Computed values

We ran DFT-LDA on tetragonal TeMoO₆ (P4/mbm) and found that its E_f is -1.62 eV/atom.

When cubic Si₃P₄ (I-43d) is calculated with GGA-PBE, the E_f is 0.04 eV/atom.

When Mo6PtAl (Pm-3) is calculated with GGA-PBE (remark: doubtful: it includes the strain energy of another functional's geometry), the E_f is -0.18 eV/atom.

When orthorhombic SbAl₃P₃As (Pmm2) is calculated with DFT-LDA (remark: doubtful: it includes the strain energy of another functional's geometry), the E_f is -0.20 eV/atom.

We ran optB88-vdW on trigonal CuGe₂SnTe₅ (P3m1) and found that its E_f is -0.08 eV/atom.

We ran MACE-MPA-0 (machine-learned potential) on orthorhombic intermetallic Pd₂InAl₃ (Fmm2) and found that its E_f is -0.49 eV/atom.

When monoclinic yttrium scandium aluminum nitride Y₆ScAlN₈ (C2/m) is calculated with DFT-LDA, the E_f is -2.02 eV/atom.

We ran r²SCAN on orthorhombic tantalum molybdenum ruthenium silicide Ta₂MoRu₃Si₃ (Amm2) and found that its E_f is -0.58 eV/atom.

When orthorhombic intermetallic Au₄Ga₇Al (Amm2) is calculated with PET-OMat-S (machine-learned potential), the E_f is -0.27 eV/atom.

When monoclinic iron nickel selenide Fe₃Ni₃Se₈ (C2/m) is calculated with MACE-MPA-0 (machine-learned potential), the E_f is -0.25 eV/atom.

We ran GGA-PBEsol on Ni₃O₄ spinel and found that its E_f is -0.86 eV/atom.

When AlGaN2 (R-3m) is calculated with GGA-PBE, the E_f is -0.57 eV/atom.

We ran GGA-PBE on MgZn5S6 (Cm) and found that its E_f is -0.92 eV/atom.

We ran PBE+D3(BJ) on beta-Si3N4 (P63/m) (started as P63/m) (remark: doubtful: it includes the strain energy of another functional's geometry) and found that its E_f is -1.21 eV/atom. In the lab, it shows a formation enthalpy of -828 kJ/mol (powder, 298.15 K, fluorine combustion calorimetry).

When hexagonal titanium aluminum germanide Ti₃AlGe₂ (P6₃/mmc) is calculated with GGA-PBE, the E_f is -0.29 eV/atom.

We ran GGA-PBE on HoFe4Ni5Si4 (I4/mcm) and found that its E_f is -0.52 eV/atom.

When hexagonal SiSn (P6₃mc) is calculated with RPBE (remark: doubtful: it includes the strain energy of another functional's geometry), the E_f is 0.16 eV/atom.

We ran GGA-PBE on Sr2PtTeO6 (I4/m) (remark: doubtful: it includes the strain energy of another functional's geometry) and found that its E_f is -1.56 eV/atom.

We ran GGA-PBE on Cu6B2C3O3 (Pmm2) and found that its E_f is 0.17 eV/atom.

We ran GGA-PBEsol on orthorhombic MgSiO₃ (Imm2) and found that its E_f is -2.69 eV/atom. Measurements on MgSiO3 (I) find a formation enthalpy of -1548.9 kJ/mol (298.15 K, HF solution calorimetry).

When orthorhombic gold palladium tin antimonide Au₂Pd₂SnSb (Pmm2) is calculated with GGA-PBE, the E_f is 0.02 eV/atom.

We ran SCAN on orthorhombic chromium aluminum boride Cr₂AlB₂ (Cmmm) (remark: doubtful: it includes the strain energy of another functional's geometry) and found that its E_f is -0.45 eV/atom.

When rhombohedral ruthenium nickel silicide RuNiSi₄ (R-3m) is calculated with GGA-PBE, the E_f is -0.28 eV/atom.

We ran GGA-PBEsol on orthorhombic barium phosphide Ba₃P₄ (Fdd2) and found that its E_f is -1.02 eV/atom.